Task: estimate the MACE-MPA-0 (machine-learned potential) result for ScAu2Sn (R-3m).
Answer: average volume per atom 20.3 Å³/atom

Q: What does LAK give for FePtAl (P63/mmc, No. 194)?
A: The average volume per atom is 14.5 Å³/atom.

Q: What does r2SCAN meta-GGA give for Mn4Rh4CoIr3Si4 (P-43m)?
A: The average volume per atom is 13.0 Å³/atom.

Task: estimate the HSE06 hybrid DFT result for CaHfN2 (P4/nmm, No. 129).
Answer: average volume per atom 15.6 Å³/atom

Task: estimate the r2SCAN meta-GGA result for InTaNi2 (P4/mmm, No. 123).
Answer: average volume per atom 15.0 Å³/atom

Task: estimate the r2SCAN meta-GGA result for ZnMg2S2Se (C2, No. 5).
Answer: average volume per atom 18.8 Å³/atom

Task: estimate the r²SCAN+D3(BJ) result for Sc2Sb2S3Te3 (P2/m, No. 10).
Answer: average volume per atom 27.1 Å³/atom

Task: estimate the r2SCAN meta-GGA result for Ti7W5 (Cmmm, No. 65) (-3% biaxial strain in the (001) plane).
Answer: average volume per atom 15.9 Å³/atom

Q: What does r2SCAN meta-GGA give for Ti4Mn3Fe (P4/mmm, No. 123) (+2% biaxial strain in the (100) plane)?
A: The average volume per atom is 13.3 Å³/atom.

Task: estimate the rev-vdW-DF2 result for Sn2Si5C4Ge3 (R3m) (at 1.5 GPa).
Answer: average volume per atom 16.3 Å³/atom

Q: What does BLYP give for NiAs-type NbS (P63/mmc) (at 2.5 GPa)?
A: The average volume per atom is 16.5 Å³/atom.
Experiment gives NbS (P63/mmc) at ambient pressure a volume of 15.42 Å³/atom (diffraction).

Task: estimate the DFT-LDA result for Sr4Te3 (R-3m, No. 166) (-1.6% uniaxial strain along [1-100]) (remark: doubtful: this method may have relaxed the cell to another structure than the given one).
Answer: average volume per atom 38.0 Å³/atom

Q: What does r2SCAN meta-GGA give for MoIrNi (P21/m, No. 11) (-0.5% biaxial strain in the (001) plane)?
A: The average volume per atom is 13.3 Å³/atom.

Task: estimate the r2SCAN meta-GGA result for MgCrO3 (Cmcm).
Answer: average volume per atom 13.8 Å³/atom

Task: estimate the GFN1-xTB (tight binding) result for Pb3HgTe4 (P4/mmm) (at 2 GPa).
Answer: average volume per atom 28.9 Å³/atom

Q: What does DFT (PBEsol) give for BaCa2AlO4F (I4/mcm, No. 140)?
A: The average volume per atom is 13.2 Å³/atom.

Task: estimate the DFT (PBEsol) result for Sr3Ca3Sn10 (C2).
Answer: average volume per atom 28.9 Å³/atom

Q: What does MACE-MPA-0 (machine-learned potential) give for CuGe (Immm, No. 71)?
A: The average volume per atom is 16.1 Å³/atom.

Task: estimate the DFT (PBEsol) result for HfCoGe (Pnma, No. 62) (+1.5% biaxial strain in the (010) plane).
Answer: average volume per atom 14.9 Å³/atom

Q: What does DFT (PBEsol) give for Pd7Ni2Sn2Sb (P-3m1, No. 164) (at 4 GPa)?
A: The average volume per atom is 14.8 Å³/atom.

Task: estimate the DFT (PBEsol) result for CoIrSb2O8 (P-1, No. 2) (+0.75% biaxial strain in the (010) plane).
Answer: average volume per atom 11.3 Å³/atom

Q: What does DFT (PBEsol) give for CdPt5Pd2 (I4/mmm)?
A: The average volume per atom is 15.2 Å³/atom.

Q: What does MACE-MPA-0 (machine-learned potential) give for Ga2BN3 (Imm2, No. 44) (at 10 GPa)?
A: The average volume per atom is 9.0 Å³/atom.

Q: What does rVV10 give for FeSn4 (P4/mcc, No. 124)?
A: The average volume per atom is 24.0 Å³/atom.

Task: estimate the DFT (PBEsol) result for LaCmBr3Cl3 (P-6, No. 174).
Answer: average volume per atom 26.9 Å³/atom

Task: estimate the PET-OMat-S (machine-learned potential) result for YbScRh2Te2 (P-4m2, No. 115) (-1% biaxial strain in the (001) plane).
Answer: average volume per atom 21.5 Å³/atom

Q: What does r²SCAN+D3(BJ) give for NaNbS2 (P-6m2)?
A: The average volume per atom is 17.6 Å³/atom.
When NaNbS2 (P63/mmc) is measured, the volume is 17.81 Å³/atom (diffraction).

Q: What does DFT (PBEsol) give for Sc3CoAg2 (P4/mmm, No. 123) (+2.25% biaxial strain in the (001) plane)?
A: The average volume per atom is 18.0 Å³/atom.

Q: What does DFT (PBEsol) give for MgMo5Se8 (F-43m, No. 216)?
A: The average volume per atom is 21.1 Å³/atom.

Task: estimate the SevenNet-l3i5 (machine-learned potential) result for NbMoCr2N2 (P4mm, No. 99) (-1% biaxial strain in the (001) plane).
Answer: average volume per atom 11.1 Å³/atom

Q: What does HSE06 hybrid DFT give for BaCu2O2 (I41/amd, No. 141) (+3% biaxial strain in the (110) plane)?
A: The average volume per atom is 17.0 Å³/atom.
As measured, unstrained BaCu2O2 (I41/amd) has a volume of 16.48 Å³/atom (diffraction).

Task: estimate the GAM result for GaAl3P4 (Pmm2) (+1.5% biaxial strain in the (100) plane).
Answer: average volume per atom 21.0 Å³/atom